DFT results

## ZnAsSe₂S (P1̄)
r2SCAN+D3(BJ) results
lowest Γ-point phonon frequency excluding acoustic modes (imaginary reported as negative): 44.85 1/cm

## HfGeO₄ (Cmmm)
HSE06 hybrid DFT results
formation energy from the elements: -2.7 eV/atom

## SrSnS₃ (R3̄c), in the BaSnS₃ lattice
HSE06 hybrid DFT results
calculated bandgap: 0.9 eV

## In₄AlP₄Sb (Imm2)
PET-OMAD-S (machine-learned potential) results
bulk modulus B_0: 62 GPa

## Sr2PdGa3 (Pmm2)
PET-OMAD-S (machine-learned potential) results
formation energy from the elements: -0.6 eV/atom

## MnTiF₆ (Fm3̄m), ε_[111] = +2%, uniaxial
r2SCAN+SOC results
maximum local spin moment: 4.618 μB
magnitude of the largest atomic orbital magnetic moment: 0.001 μB

## PbGaAlS₄ (P4/nbm)
DFT (PBEsol) results
mean atomic volume: 23 Å^3/atom

## YLaSi₂ (Amm2)
HSE06 hybrid DFT results
calculated bandgap: 0.0 eV

## Mg₅SSeTe₃ (R3m), +1.6% uniaxial deformation along [0001], cell otherwise fixed
r2SCAN meta-GGA results
E(ε) − E(0): 1.770 meV per atom
σ (uniaxial, tension positive): 1.181 GPa

## NbSnS₂Se₂ (P6̄m2)
HSE06+D3(BJ) results
remark: without LO-TO splitting
maximum zone-center phonon frequency (no LO-TO splitting): 384 1/cm

## Zr₃N₂ (R3̄m)
DFT-LDA results
mean atomic volume: 14 Å^3/atom

## Ta₃W (Pm3̄n)
BLYP results
mean atomic volume: 18 Å^3/atom

## CdZnSSe (P3m1)
PET-MAD-S 1.6 (machine-learned potential) results
mean atomic volume: 24 Å^3/atom

## NbRuRhPt (Pmmm)
DFT-LDA results
N(E) within ~0.2 eV of E_F: 0.533 states/eV per atom
Fermi velocity averaged over the Fermi surface: 5.339 10⁵ m/s

## MgV₂O₆ (C2/m), ε_[100] = -2.4%, uniaxial
r2SCAN meta-GGA results
remark: doubtful: a label or description may not fit the structure that was computed
lowest Γ-point phonon frequency excluding acoustic modes (imaginary reported as negative): 115.0 1/cm
one-third of the trace of the high-frequency dielectric tensor: 3.960

## Si₂CN₄ (Aea2), ε_[100] = -1.2%, uniaxial
DFT (PBEsol) results
remark: without LO-TO splitting
maximum zone-center phonon frequency (no LO-TO splitting): 2306 1/cm

## Sr3NF3 (P21/m)
MS1 results
remark: doubtful: it includes the strain energy of another functional's geometry
formation energy from the elements: -2.7 eV/atom

## Cu₃In₂RhO₆ (C2/m)
WC results
directional harmonic mean hole mass ⟨1/m_h*⟩⁻¹: 1.246 mₑ

## fluorite CaF₂, +2% uniaxial deformation along [110], cell otherwise fixed
r2SCAN+D4 results
remark: without LO-TO splitting
maximum zone-center phonon frequency (no LO-TO splitting): 327 1/cm
observed: unstrained CaF2 (fluorite, Fm-3m): highest zone-centre phonon = 323 cm⁻¹ (single crystal, 300 K, Raman spectroscopy)

## Pb₃O₄ (Pbam), ε_[010] = +4.5%, uniaxial
r2SCANh results
calculated minimum vertical band gap: 2.488 eV

## V₂WRu (Fm3̄m), under 3 GPa
SG4 results
remark: without LO-TO splitting
maximum zone-center phonon frequency (no LO-TO splitting): 277 1/cm

## Ag₅Cu (Pmmm)
r2SCAN meta-GGA results
electron-phonon interaction constant lambda: 0.167
average distance an electron travels between collisions at 300 K: 38.74 nm

## TiIrGe (P6̄m2)
r2SCAN meta-GGA results
N(E) within ~0.2 eV of E_F: 0.655 states/eV per atom
Fermi velocity averaged over the Fermi surface: 4.306 10⁵ m/s

## ZrNbCGe (P3̄m1)
r2SCAN meta-GGA results
electrical resistivity at 300 K: 31 μΩ·cm